Simulation summary

Q: What does rVV10 give for C5H4Br2OS2 [C2/c] (at 3 GPa) (remark: without LO-TO splitting)?
A: The maximum zone-center phonon frequency (no LO-TO splitting) is 3137 1/cm.

Task: estimate the DFT-HSE06 result for TaCo4Al5 [P4/mmm].
Answer: volume 12.2 A^3/atom

Task: estimate the DFT-r2SCAN result for Ru4ZnGa5 [P4/mmm].
Answer: volumetric mass density 9.887 g/cc, avg. NN distance r_NN 2.576 angstrom, unit cell dimension a 3.098 angstrom, unit cell dimension c 14.32 angstrom and average nearest-neighbor distance at the 14-coordinate Zn site 2.786 angstrom

Task: estimate the DFT-HSE06 result for MgCdSe2 [Amm2].
Answer: calculated minimum direct energy gap 2.353 eV, polycrystalline shear modulus in the Voigt-Reuss-Hill approximation 11.16 GPa, E_Hill 29.34 GPa, VRH Poisson's ratio 0.315, aggregate compressional wave velocity V_P 3.139 km/s and transverse wave speed c_T in a polycrystalline solid 1.631 km/s

Q: What does DFT-r2SCAN give for V2W3O12 [Pbcn]?
A: The volumetric mass density is 4.939 g/cc, the avg. NN distance r_NN is 1.796 angstrom, the unit cell dimension a is 12.95 angstrom, the unit-cell parameter b is 9.329 angstrom, the unit cell dimension c is 9.409 angstrom and the average nearest-neighbor distance at the 6-coordinate V site is 1.981 angstrom.

Q: What does PET-MAD-S 1.6 (machine-learned potential) give for antiperovskite Ba3SnO [Pm-3m] (-1.5% biaxial strain in the (001) plane)?
A: The E_strained − E_unstrained is 4.036 meV atom⁻¹ and the average in-plane stress (tensile positive) is -1.360 GPa.

Q: What does DFT-r2SCAN give for Mg6STe5 [P3m1]?
A: The onset of the high-absorption region (α ≥ 10/μm) is 4.109 eV, the 589 nm reflectivity is 16.95 %, the index of refraction at 589 nm is 2.400, the k at 589 nm is 0.000, the index of refraction at 193 nm is 1.929 and the k at 193 nm is 2.148.

Q: What does DFT-PBEsol give for CsPbGeO3F [P-6m2]?
A: The volume is 20.8 A^3/atom.

Q: What does DFT (LDA) give for CdMnSn [P4/nmm] (remark: not the ground state)?
A: The magnetic moment is 0.00 μB/atom.

In the lab, ZnTe (F-43m) shows a volume of 28.22 Å³/atom (diffraction).
Task: estimate the DFT-PBEsol result for ZnTe [F-43m].
Answer: volume 27.8 A^3/atom

Task: estimate the DFT-HSE06 result for Cs2CrClBr5 [I4mm] (under biaxial strain of -1.2% in the (001) plane).
Answer: maximum atom-resolved spin moment 3.041 Bohr magnetons

Q: What does DFT-r2SCAN give for TaMnIrNi [Pmmm] (remark: doubtful)?
A: The formation energy from the elements is -0.42 eV/atom.